DFT results

BiUTe in I4/mmm
functional: r2SCAN+rVV10
volume: 30.6 Å³/atom

GdPdPt in Pnma
functional: r2SCAN meta-GGA
volume: 19.9 Å³/atom

RbAg2As in I41/amd
functional: r2SCAN meta-GGA
energy of formation: -0.18 eV/atom

B2F4 in P21/c
functional: optB86b-vdW
volume: 13.4 Å³/atom
measured: volume 14.07 Å³/atom (diffraction)

Tl3Au4Te3 in P21/m
functional: r2SCAN+rVV10
volume: 28.4 Å³/atom

RbPF6 in R-3
functional: a fit to the RPA's screening (on r2SCAN's bands)
inverse range of the screening: 1.52 Å⁻¹

Mn5O8 in R-3m
functional: r2SCAN meta-GGA
calculated least direct gap: 0.40 eV

SrLaCu2O4 in I-42m
functional: DFT (PBE)
volume: 13.7 Å³/atom